Within r2SCAN+rVV10, In2Se2S [I41/amd] is found to have a mean atomic volume of 26.6 A^3/atom.
Within r2SCAN+rVV10, Bi1 Br1 O2 Pd1 [No. 63] is found to have a mean atomic volume of 18.2 A^3/atom.
Within r²SCAN, Ag1 Cs2 F6 Tl1 [No. 166] is found to have a mean atomic volume of 20.3 A^3/atom.
Hf2 Ni1 Te2 [No. 194] was studied in r2SCAN+rVV10, where its mean atomic volume equals 24.8 A^3/atom.
BeInAsTe [Pmn21] was studied in r2SCAN+rVV10, where its mean atomic volume equals 25.1 A^3/atom.
Within r2SCAN+rVV10, RbY2SbSe5 [Pm] is found to have a mean atomic volume of 30.4 A^3/atom.
Cs1 Ge4 Mg1 Rb1 [No. 216] was studied in r²SCAN, where its mean atomic volume equals 31.7 A^3/atom.
Within r²SCAN, Ga3 Zn1 Zr6 [No. 38] is found to have a mean atomic volume of 19.9 A^3/atom.
stannite Cu2MgSnS4 was studied in r2SCAN+rVV10, where its mean atomic volume equals 20.4 A^3/atom.
Within r2SCAN+rVV10, Br1 C8 K1 [No. 47] is found to have a mean atomic volume of 14.4 A^3/atom.
Within r²SCAN, Be1 Ir3 Sc3 Si2 [No. 189] is found to have a mean atomic volume of 15.0 A^3/atom.
Al2 Mg1 S4 [No. 227] was studied in HSE06, where its mean atomic volume equals 18.8 A^3/atom. Experimentally, Al2 Mg1 S4 (Pnma) has a volume of 19.10 Å³/atom (diffraction).
Pr1 S1 Se1 [No. 14] was studied in r²SCAN, where its mean atomic volume equals 24.3 A^3/atom.
Within r2SCAN+U, Cs1 Fe1 O8 Se2 [No. 164] is found to have a mean atomic volume of 18.1 A^3/atom.
Cs1 F4 Mn1 [No. 127] was studied in r2SCAN+U, where its mean atomic volume equals 16.5 A^3/atom. In the lab, Cs1 F4 Mn1 (P4/nmm) shows a volume of 16.66 Å³/atom (diffraction).
Within r2SCAN+rVV10, Mg1 O6 Pb1 Ti2 [No. 148] is found to have a mean atomic volume of 12.8 A^3/atom.
Within r²SCAN, N3 P1 Si1 [No. 9] is found to have a mean atomic volume of 11.2 A^3/atom.
Within r2SCAN+rVV10, Ba2 Hg1 Te3 [No. 63] is found to have a mean atomic volume of 38.2 A^3/atom.
Within r2SCAN+rVV10, Th2UPdPt6 [I4/mmm] is found to have a mean atomic volume of 19.5 A^3/atom.
Ge1 Re1 Ti1 [No. 129] was studied in r²SCAN, where its mean atomic volume equals 15.9 A^3/atom.
Within HSEsol, KSnAs [P63mc] is found to have a mean atomic volume of 30.7 A^3/atom. As measured, it has a volume of 31.13 Å³/atom (diffraction).
CdZn(OH)4 [P21] (no spin) was studied in r2SCAN+D4, where its mean atomic volume equals 8.9 A^3/atom.
Within r²SCAN, C8 Cr7 Os3 W2 [No. 187] is found to have a mean atomic volume of 9.7 A^3/atom.
Al4 Fe8 Hf1 [No. 139] was studied in r²SCAN, where its mean atomic volume equals 13.4 A^3/atom.